With DFT (r2SCAN), we obtain for tetragonal ZrBaO3 in No. 140 (shear strain of +1.5% between the [110] and [001] directions) a calculated energy gap of 3.70 eV. In the lab, unstrained ZrBaO3 (Pm-3m) shows a band gap of 5.02 eV (powder, diffuse reflectance).
With DFT (r2SCAN), we obtain for wurtzite-derived MoZn3N4 a lowest optical phonon frequency at Γ (imaginary shown as negative) of 108.4 cm⁻¹.
With PET-OMat-S (machine-learned potential), we obtain for tetragonal Cu2MgCa3 in No. 123 (under biaxial strain of +0.5% in the (100) plane) an E_strain of 0.194 meV/atom and an average in-plane normal stress (+ tensile, − compressive) of 0.244 GPa.
Calculations on CrAlCl6 in R-3 with DFT (PBEsol) yield a harmonic average of the effective mass of holes over crystal directions of 3.319 m₀, an isotropic shear modulus μ (Hill approximation) of 34.10 GPa, a Young's modulus E in the Hill approximation of 80.63 GPa, an elastic stiffness coefficient c11 of 76.04 GPa, an elastic stiffness coefficient c12 of 9.55 GPa and an elastic stiffness coefficient c13 of 30.03 GPa.
Calculations on W2Ru3Pt3 in P-6m2 with DFT (PBEsol) yield a lowest optical phonon frequency at Γ (imaginary shown as negative) of 94.20 cm⁻¹, a phonon contribution to the basal-plane electrical resistivity at 300 K of 24.03 μΩ-cm, a phonon-induced electrical resistivity in the c direction at 300 K of 19.88 μΩ-cm, a total EPC strength λ of 0.324 and an electron mean free path λ (300 K) of 6.915 nm.
With HSEsol, we obtain for Na2TlPO4 in I-42m a calculated minimum direct energy gap of 4.712 eV.
Calculations on trigonal Cu3RbSSe in No. 156 with DFT (PBEsol) yield an elastic stiffness coefficient c13 of 13.24 GPa, an elastic stiffness coefficient c33 of 18.27 GPa, an elastic stiffness coefficient c44 of 15.37 GPa, a ν_VRH of 0.259, a longitudinal wave speed cL in a polycrystal of 2.793 km/s and a speed of sound (shear waves, polycrystal) of 1.592 km/s.
Calculations on orthorhombic InZnLa2 in No. 25 with PET-MAD-S 1.6 (machine-learned potential) yield a ΔEf of -0.47 eV/atom.
With EV93, we obtain for monoclinic HfO2 in P21/c (at 6 GPa) a calculated minimum direct energy gap of 4.692 eV. As measured, HfO2 (monoclinic, P21/c) at ambient pressure has a smallest direct gap of 5.61 eV (powder, 300 K, diffuse reflectance).
Calculations on Sc2IrAg in Fm-3m (on the lattice of Sc2IrCu) with DFT (PBEsol) yield an electronic density of states near the Fermi level (within about 0.2 eV) of 0.577 states/eV per atom and a mean Fermi velocity ⟨vF⟩ of 4.792 10⁵ m/s.
Calculations on trigonal PbZr2Ba3O9 in No. 164 (under biaxial strain of -0.75% in the (0001) plane) with B1WC yield a calculated minimum direct energy gap of 4.654 eV.
Calculations on hexagonal Zn2Pt3Sr in No. 191 with rMS-RPBEl yield a calculated energy gap of 0.00 eV.
With DFT (PBEsol), we obtain for monoclinic Ge6S2Se3Te in No. 10 (remark: without LO-TO splitting) a maximum zone-center phonon frequency (no LO-TO splitting) of 223 cm⁻¹.
Calculations on monoclinic SnSr2Ba3S6 in No. 5 with hybrid DFT (HSE06) yield a calculated energy gap of 2.66 eV.
With DFT (r2SCAN), we obtain for wurtzite InSb (under biaxial strain of -4.5% in the (0001) plane, other dimensions fixed) a lowest optical phonon frequency at Γ (imaginary shown as negative) of 23.86 cm⁻¹.
With DFT (PBEsol), we obtain for rhombohedral In5N3P2 in No. 166 a density of 7.255 g cm⁻³, an average nearest-neighbor distance of 2.460 Å, a cell parameter a of 3.469 Å, a unit-cell edge length c of 44.68 Å and a mean P-site bond distance (CN = 6) of 2.671 Å.